DFT results

At the PBE level, Au1 Cu1 Sb1 [No. 25] shows a density of states within about 0.4 eV of the Fermi level of 0.320 states/eV per atom. Experimentally, Mn3 Sn1 (P63/mmc) has an ordered moment of 3 μB (for Mn, by neutron diffraction). At the PBE level, Mn3 Sn1 [No. 194] shows a density of states within about 0.4 eV of the Fermi level of 1.032 states/eV per atom, a spin polarisation near the Fermi level of 23.52 % and a largest spin moment on one atom of 1.669 μB.